MS1 run on LaYO3 (#11) finished: theoretical direct gap E_g,dir = 4.608 eV
r²SCAN+D3(BJ) run on Rb2H2S (C2/c), on the lattice of K2H2S finished: theoretical direct gap E_g,dir = 4.068 eV
r2SCAN meta-GGA run on AgZnPO4 (#82), (001) biaxial strain, ε = -0.8% finished: theoretical direct gap E_g,dir = 2.858 eV
HSE06 hybrid DFT run on HfNb3S6 (#148) finished: theoretical direct gap E_g,dir = 1.121 eV
HSE06 hybrid DFT run on Sr2IrH5 (#107), +2.4% uniaxial strain parallel to [001] finished: theoretical direct gap E_g,dir = 1.296 eV, E(ε) − E(0) = 2.140 meV/atom, axial stress under uniaxial loading (tensile positive) = 2.058 GPa
DSH run on Na2AgAsSe4 (#82) finished: theoretical direct gap E_g,dir = 2.140 eV
B3PW91 run on CdInAsS (#160), +0.75% uniaxial strain parallel to [0001] finished: theoretical direct gap E_g,dir = 1.025 eV
HSE06 hybrid DFT run on ordered Mg0.5Zn0.5O (#186), at a pressure of 9 GPa finished: theoretical direct gap E_g,dir = 3.613 eV [observed: Mg0.5Zn0.5O (alloy, P63mc): band gap 4.5 eV (film)]
HSE06 hybrid DFT run on CaO2 (#63) finished: theoretical direct gap E_g,dir = 4.956 eV
rVV10 run on HfZr2S6 (#148) finished: theoretical direct gap E_g,dir = 1.453 eV
DD-RSH-CAM run on Rb2PbCd2Se4 (C2/m), +3% uniaxial strain along [010] finished: theoretical direct gap E_g,dir = 3.111 eV
DFT-LDA run on InAl5As3P3 (#156), (0001) biaxial strain, ε = -3% finished: theoretical direct gap E_g,dir = 0.908 eV
HSE06 hybrid DFT run on PbLa2TiO6 (#148) finished: theoretical direct gap E_g,dir = 3.271 eV
HISS run on MgIn2Se4 (#111) finished: theoretical direct gap E_g,dir = 2.397 eV
HSE06 hybrid DFT run on Li2BaSrSb2 (#164) finished: theoretical direct gap E_g,dir = 1.562 eV
TASK run on SnPb2O4 (P1) finished: theoretical direct gap E_g,dir = 2.940 eV
r²SCAN50 run on HgHBr (#1) finished: theoretical direct gap E_g,dir = 5.008 eV
HSE06 hybrid DFT run on Cd3Te2Cl2 (#199), at the lattice parameters of Hg3Te2Cl2 finished: theoretical direct gap E_g,dir = 2.404 eV
HSE06 hybrid DFT run on SrO4 (#15) (remark: doubtful) finished: theoretical direct gap E_g,dir = 0.662 eV
HSE06 hybrid DFT run on RbNa2CuO2 (I4/mmm), on the lattice of CsNa2CuO2 finished: theoretical direct gap E_g,dir = 3.779 eV
DFT (PBEsol) run on Cd2HgSnS4 (#25), at the lattice parameters of Cd2HgZnS4 finished: theoretical direct gap E_g,dir = 1.099 eV
HSE06 hybrid DFT run on Th2NAsO (#156) finished: theoretical direct gap E_g,dir = 1.713 eV
r2SCAN meta-GGA run on Sn2Pb3Se2Te3 (#160), -0.8% uniaxial strain parallel to [1-100] finished: theoretical direct gap E_g,dir = 0.487 eV
MN15-L run on ordered AlP0.25As0.75 (#115), (001) biaxial strain, ε = +3% finished: theoretical direct gap E_g,dir = 1.534 eV